r²SCAN gives YRuIrB2 (I-4m2, No. 119) a rigidity modulus of 88.0 GPa, an elastic modulus of 216 GPa, a lateral contraction ratio ν of 0.23, a ρ of 9.33 g/cm³, a bulk modulus under hydrostatic loading of 123 GPa and an elastic anisotropy index Aᵁ of 1.8.
r²SCAN gives YPtAg (Cmcm) a rigidity modulus of 34.4 GPa, an elastic modulus of 93.5 GPa, a lateral contraction ratio ν of 0.36, a ρ of 10.6 g/cm³, a bulk modulus under hydrostatic loading of 109 GPa and an elastic anisotropy index Aᵁ of 0.61.
r²SCAN predicts that Sc2Zn6Sn3 (P-62m, No. 189) has a rigidity modulus of 26.8 GPa, an elastic modulus of 71.9 GPa, a lateral contraction ratio ν of 0.34, a ρ of 6.53 g/cm³, a bulk modulus under hydrostatic loading of 75.0 GPa and an elastic anisotropy index Aᵁ of 0.72.
r²SCAN gives NbFeGa (Imma, No. 74) a rigidity modulus of 105 GPa, an elastic modulus of 260 GPa, a lateral contraction ratio ν of 0.23, a ρ of 8.39 g/cm³, a bulk modulus under hydrostatic loading of 162 GPa and an elastic anisotropy index Aᵁ of 0.07.
r²SCAN predicts that Nb4AuGaC2 (P-6m2, No. 187) has a rigidity modulus of 100 GPa, an elastic modulus of 258 GPa, a lateral contraction ratio ν of 0.28, a ρ of 9.34 g/cm³, a bulk modulus under hydrostatic loading of 199 GPa and an elastic anisotropy index Aᵁ of 0.07.
r²SCAN predicts that TiNbAlC (P-6m2, No. 187) has a rigidity modulus of 124 GPa, an elastic modulus of 298 GPa, a lateral contraction ratio ν of 0.21, a ρ of 5.27 g/cm³, a bulk modulus under hydrostatic loading of 169 GPa and an elastic anisotropy index Aᵁ of 0.04. In the lab, TiNbAlC (alloy, P63/mmc) shows a bulk modulus of 183 GPa (synchrotron XRD in diamond anvil cell).
r²SCAN gives Pd3Se8 (R-3) a rigidity modulus of 12.8 GPa, an elastic modulus of 35.8 GPa, a lateral contraction ratio ν of 0.40, a ρ of 6.67 g/cm³, a bulk modulus under hydrostatic loading of 61.8 GPa and an elastic anisotropy index Aᵁ of 3.8.
r²SCAN predicts that CaLa4Cu6S10 (P-1, No. 2) has a rigidity modulus of 39.1 GPa, an elastic modulus of 100 GPa, a lateral contraction ratio ν of 0.28, a ρ of 5.16 g/cm³, a bulk modulus under hydrostatic loading of 75.5 GPa and an elastic anisotropy index Aᵁ of 0.27.
r²SCAN predicts that Cu5AuZn4 (P4/mmm) has a rigidity modulus of 33.2 GPa, an elastic modulus of 92.3 GPa, a lateral contraction ratio ν of 0.39, a ρ of 10 g/cm³, a bulk modulus under hydrostatic loading of 140 GPa and an elastic anisotropy index Aᵁ of 24.
r²SCAN predicts that Y2Ru2Zn3 (C2/m, No. 12) has a rigidity modulus of 31.1 GPa, an elastic modulus of 84.6 GPa, a lateral contraction ratio ν of 0.36, a ρ of 7.29 g/cm³, a bulk modulus under hydrostatic loading of 101 GPa and an elastic anisotropy index Aᵁ of 0.74.
r²SCAN predicts that ordered AgAlSe1.5S0.5 (C2, No. 5) has a rigidity modulus of 18.1 GPa, an elastic modulus of 49.0 GPa, a lateral contraction ratio ν of 0.36, a ρ of 4.72 g/cm³, a bulk modulus under hydrostatic loading of 56.2 GPa and an elastic anisotropy index Aᵁ of 0.86.
r²SCAN predicts that YBO2Se (Cmc21, No. 36) has a rigidity modulus of 18.9 GPa, an elastic modulus of 51.1 GPa, a lateral contraction ratio ν of 0.35, a ρ of 3.60 g/cm³, a bulk modulus under hydrostatic loading of 53.1 GPa and an elastic anisotropy index Aᵁ of 41.
r²SCAN gives Ni2RuRh (I-4m2, No. 119) a rigidity modulus of 134 GPa, an elastic modulus of 345 GPa, a lateral contraction ratio ν of 0.29, a ρ of 11.1 g/cm³, a bulk modulus under hydrostatic loading of 273 GPa and an elastic anisotropy index Aᵁ of 0.79.
r2SCAN+rVV10 gives CsPdH (Cmcm, No. 63) a rigidity modulus of 6.5 GPa, an elastic modulus of 17.8 GPa, a lateral contraction ratio ν of 0.36, a ρ of 5.22 g/cm³, a bulk modulus under hydrostatic loading of 19.4 GPa and an elastic anisotropy index Aᵁ of 7.8.
r²SCAN predicts that BiScIn2O6 (R3, No. 146) has a rigidity modulus of 57.8 GPa, an elastic modulus of 154 GPa, a lateral contraction ratio ν of 0.34, a ρ of 7.23 g/cm³, a bulk modulus under hydrostatic loading of 153 GPa and an elastic anisotropy index Aᵁ of 0.20.
r²SCAN gives Sr3Al2ZrO8 (P-3m1, No. 164) a rigidity modulus of 58.9 GPa, an elastic modulus of 150 GPa, a lateral contraction ratio ν of 0.28, a ρ of 4.56 g/cm³, a bulk modulus under hydrostatic loading of 113 GPa and an elastic anisotropy index Aᵁ of 0.39.
r²SCAN gives NpIr2 (Fd-3m) a rigidity modulus of 91.2 GPa, an elastic modulus of 239 GPa, a lateral contraction ratio ν of 0.31, a ρ of 19 g/cm³, a bulk modulus under hydrostatic loading of 211 GPa and an elastic anisotropy index Aᵁ of 0.24.
r²SCAN gives SrPt2Zn2 (I4/mmm) a rigidity modulus of 38.4 GPa, an elastic modulus of 102 GPa, a lateral contraction ratio ν of 0.33, a ρ of 10.4 g/cm³, a bulk modulus under hydrostatic loading of 97.0 GPa and an elastic anisotropy index Aᵁ of 0.15.
r2SCAN+rVV10 predicts that Ag3TiSe4 (P-43m, No. 215) has a rigidity modulus of 5.5 GPa, an elastic modulus of 15.2 GPa, a lateral contraction ratio ν of 0.39, a ρ of 4.91 g/cm³, a bulk modulus under hydrostatic loading of 24.0 GPa and an elastic anisotropy index Aᵁ of 5.3.
r2SCAN+rVV10 gives BaSb2S4 (P21/c, No. 14) a rigidity modulus of 17.6 GPa, an elastic modulus of 44.9 GPa, a lateral contraction ratio ν of 0.28, a ρ of 4.55 g/cm³, a bulk modulus under hydrostatic loading of 33.2 GPa and an elastic anisotropy index Aᵁ of 0.18.
r2SCAN+rVV10 gives PdP2S6 (C2, No. 5) a rigidity modulus of 17.6 GPa, an elastic modulus of 44.0 GPa, a lateral contraction ratio ν of 0.25, a ρ of 3.19 g/cm³, a bulk modulus under hydrostatic loading of 24.7 GPa and an elastic anisotropy index Aᵁ of 5.0.
r²SCAN gives LaPt3B (P4mm, No. 99) a rigidity modulus of 63.3 GPa, an elastic modulus of 170 GPa, a lateral contraction ratio ν of 0.34, a ρ of 14.6 g/cm³, a bulk modulus under hydrostatic loading of 176 GPa and an elastic anisotropy index Aᵁ of 0.36.
r²SCAN gives La2WO4(TeO3)2 (C2/c) a rigidity modulus of 39.5 GPa, an elastic modulus of 103 GPa, a lateral contraction ratio ν of 0.30, a ρ of 6.58 g/cm³, a bulk modulus under hydrostatic loading of 80.8 GPa and an elastic anisotropy index Aᵁ of 0.48.
r²SCAN gives CaRhAsO6 (P-31c, No. 163) a rigidity modulus of 55.2 GPa, an elastic modulus of 144 GPa, a lateral contraction ratio ν of 0.30, a ρ of 4.78 g/cm³, a bulk modulus under hydrostatic loading of 110 GPa and an elastic anisotropy index Aᵁ of 1.1.
r²SCAN gives Li5La5Si4N12 (P-4b2, No. 117) a rigidity modulus of 77.0 GPa, an elastic modulus of 195 GPa, a lateral contraction ratio ν of 0.26, a ρ of 4.92 g/cm³, a bulk modulus under hydrostatic loading of 137 GPa and an elastic anisotropy index Aᵁ of 0.03.
r²SCAN gives NiAl2S4 (Imma, No. 74) a rigidity modulus of 38.1 GPa, an elastic modulus of 100 GPa, a lateral contraction ratio ν of 0.32, a ρ of 3.27 g/cm³, a bulk modulus under hydrostatic loading of 91.2 GPa and an elastic anisotropy index Aᵁ of 1.3.
r²SCAN predicts that Rb2Zn(H2P2O7)2·2H2O (P-1) has a rigidity modulus of 12.5 GPa, an elastic modulus of 31.9 GPa, a lateral contraction ratio ν of 0.28, a ρ of 2.81 g/cm³, a bulk modulus under hydrostatic loading of 22.4 GPa and an elastic anisotropy index Aᵁ of 2.5.
r²SCAN gives Sc8Ag2Sn (C2/m, No. 12) a rigidity modulus of 34.2 GPa, an elastic modulus of 87.8 GPa, a lateral contraction ratio ν of 0.28, a ρ of 4.64 g/cm³, a bulk modulus under hydrostatic loading of 67.5 GPa and an elastic anisotropy index Aᵁ of 0.59.
r²SCAN predicts that Y2IrPtAl4 (Amm2, No. 38) has a rigidity modulus of 54.1 GPa, an elastic modulus of 138 GPa, a lateral contraction ratio ν of 0.28, a ρ of 7.32 g/cm³, a bulk modulus under hydrostatic loading of 99.3 GPa and an elastic anisotropy index Aᵁ of 0.66.
r²SCAN gives TiTa4B6 (Cmmm, No. 65) a rigidity modulus of 235 GPa, an elastic modulus of 556 GPa, a lateral contraction ratio ν of 0.18, a ρ of 12 g/cm³, a bulk modulus under hydrostatic loading of 292 GPa and an elastic anisotropy index Aᵁ of 0.09.
r²SCAN gives HfNbN (P4/nmm, No. 129) a rigidity modulus of 119 GPa, an elastic modulus of 302 GPa, a lateral contraction ratio ν of 0.27, a ρ of 11.2 g/cm³, a bulk modulus under hydrostatic loading of 219 GPa and an elastic anisotropy index Aᵁ of 0.05.
r²SCAN gives YMgPd (P-62m) a rigidity modulus of 18.2 GPa, an elastic modulus of 50.5 GPa, a lateral contraction ratio ν of 0.39, a ρ of 5.61 g/cm³, a bulk modulus under hydrostatic loading of 75.9 GPa and an elastic anisotropy index Aᵁ of 0.23.